Computed values

According to DFT-LDA, SnSi3O8 (Cmmm) has a volume of 8.6 Å³/atom. When AlMn2V (Fm-3m) is measured, the ordered moment is 1.5 μB (for Mn, give or take 0.3, by neutron diffraction). At the DFT (r2SCAN) level, L21 AlMn2V (remark: doubtful) shows a density of states within about 0.4 eV of the Fermi level of 0.598 states/eV per atom and a largest spin moment on one atom of 2.879 μB. According to DFT (PBE), Ag2KCl3 (Immm, No. 71) (remark: doubtful) has a hole mass (harmonic mean over directions) of 0.898 m_e. At the PET-OMat-S (machine-learned potential) level, InSc2N3 (Immm) shows a lowest optical phonon at the zone centre (negative if imaginary) of 137.4 cm⁻¹. At the DFT (PBEsol) level, Ba2ZrSnO6 (P4/mmm) shows an electron effective mass of 0.40 m_e. At the rev-vdW-DF2 level, MoSeTe (Pm, No. 6) (under biaxial strain of -0.8% in the (001) plane) shows a volume of 22.7 Å³/atom. At the DFT (PBEsol) level, SnCd2S2Se (Imm2, No. 44) (lattice parameters set to Zn2SnS2Se values) shows a mean distance to the nearest neighbour of 2.620 Å and a mean distance from the Cd site to its 6 nearest neighbours of 2.655 Å. According to DFT (PBEsol), AlIn2Sb3 (P3m1, No. 156) has a volume of 32.7 Å³/atom. According to DFT (PBE), SnTlCsF6 (P3m1, No. 156) has a lattice constant a of 6.339 Å, a lattice constant c of 5.595 Å, a density of 4.861 g/cm³ and a mean distance to the nearest neighbour of 2.212 Å. According to DFT (PBEsol), W2Nb2CN (P4mm, No. 99) has a formation energy of -0.63 eV/atom. According to DFT (PBE), ordered TiSi0.5Ge0.5 (C2/m, No. 12) (+2.4% (001) biaxial strain, out-of-plane dimension fixed) has a density of states within about 0.2 eV of the Fermi level of 0.587 states/eV per atom, an energy relative to the unstrained cell of 13.72 meV/atom and a mean in-plane stress, positive in tension of 5.508 GPa. At the DFT-LDA level, Nb2TiVO8 (Cm) (+1.5% uniaxial strain along [001]) shows a density of states within about 0.4 eV of the Fermi level of 0.442 states/eV per atom, a spin polarisation near the Fermi level of 46.71 %, a largest spin moment on one atom of 1.235 μB, an energy relative to the unstrained cell of 1.517 meV/atom and a uniaxial stress, positive in tension of 2.682 GPa. At the PET-OMAD-S (machine-learned potential) level, AlGaIn4As6 (P3m1, No. 156) (under biaxial strain of +2.4% in the (0001) plane) shows an energy relative to the unstrained cell of 10.55 meV/atom and a mean in-plane stress, positive in tension of 2.571 GPa. According to PBE+U, NaMnSbO4 (P4322) has a magnetic moment of 0.00 μB/atom. At the DFT (PBEsol) level, Sn2GePb (P3m1, No. 156) (uniaxially strained by -3% along [0001]) shows a lattice constant a of 4.536 Å, a lattice constant c of 7.277 Å, a density of 6.623 g/cm³, a mean distance to the nearest neighbour of 2.731 Å, a shortest distance from Pb to its first shell of neighbours of 2.702 Å and a longest distance from Pb to its first shell of neighbours of 2.822 Å. At the DFT (PBE) level, Hf2ZrCN2 (I4/mmm) shows a volume of 12.0 Å³/atom. Measurements on SiO2 (phase not stated) find a density of 2.6 g/cm³ (298 K). According to DFT (PBEsol), fluorite-type silicon dioxide has a density of 4.245 g/cm³, a mean distance to the nearest neighbour of 1.969 Å, a lattice constant a of 4.547 Å and a shortest distance from Si to another atom of 1.969 Å. According to DFT (PBE), Mo3NbO8 (C222, No. 21) has a density of states within about 0.4 eV of the Fermi level of 0.506 states/eV per atom, a spin polarisation near the Fermi level of 48.73 % and a largest spin moment on one atom of 1.714 μB. At the DFT (PBE) level, aphthitalite (K1.5Na0.5SO4) (at 7.5 gigapascals) shows an electron effective mass of 0.53 m_e. At the HSE06@PBE level, LiK2As (P63/mmc, No. 194) shows a calculated smallest direct gap of 1.086 eV. At the DFT (PBEsol) level, ordered Al0.5In0.5N (P3m1, No. 156) (lattice parameters set to AlGaN2 values) (remark: without LO-TO splitting) shows a highest zone-center phonon of 890 cm-1. According to vdW-DF-cx, ReV3S6Se2 (P3m1, No. 156) (lattice parameters set to Mo3ReS6Se2 values) has a magnetic moment of 0.13 μB/atom. At the DFT (PBEsol) level, Bi2Au3 (P-3m1, No. 164) shows a volume of 23.6 Å³/atom. At the DFT-LDA level, V4N (Pm-3m, No. 221) shows a density of states within about 0.2 eV of the Fermi level of 1.298 states/eV per atom. At the hybrid DFT (HSE06) level, a two-dimensional crystal of germanium monophosphide (both in-plane lattice constants changed by +1.5%) shows an ionization potential of 6.08 eV. According to DFT (PBEsol), RbCuAlN2 (P-4m2) (+0.5% biaxial strain in the (001) plane) has a lattice constant a of 3.660 Å, a lattice constant c of 6.214 Å, a density of 4.071 g/cm³, a mean distance to the nearest neighbour of 2.175 Å, a shortest distance from Cu to its first shell of neighbours of 1.967 Å and a longest distance from Cu to its first shell of neighbours of 1.967 Å. According to LAK, ordered In0.4Ga0.2Al0.4Sb (Imm2, No. 44) has a calculated smallest direct gap of 0.707 eV. According to Stillinger-Weber (force field), HgZnS2 (P3m1) (+1.6% uniaxial strain along [0001]) has a lowest optical phonon at the zone centre (negative if imaginary) of 67.85 cm⁻¹. Experimentally, La2O3 (P-3m1) has a Debye temperature of 433 K. According to DFT (PBE), A-lanthanum(III) oxide has an elastic constant C33 of 129.5 GPa, an elastic constant C44 of 56.31 GPa, a Poisson's ratio (Hill average) of 0.355, a longitudinal speed of sound in a polycrystal of 5.006 km/s, a transverse speed of sound in a polycrystal of 2.376 km/s and an elastic Debye temperature of 311.9 K. According to RPBE, Sn3Hf2O10 (R-3m, No. 166) has a hole mass (harmonic mean over directions) of 1.610 m_e. According to BLYP, NbRuN2 (P3m1, No. 156) (at 3 gigapascals) has a density of states within about 0.2 eV of the Fermi level of 0.401 states/eV per atom and a mean Fermi velocity of 5.229 10⁵ m/s. According to GFN1-xTB (tight binding), ordered W0.75Mo0.25S0.25Se1.75 (P3m1, No. 156) (+2% (0001) biaxial strain, out-of-plane dimension fixed) has a hole mass (harmonic mean over directions) of 0.770 m_e, an energy relative to the unstrained cell of 8.854 meV/atom and a mean in-plane stress, positive in tension of 3.654 GPa.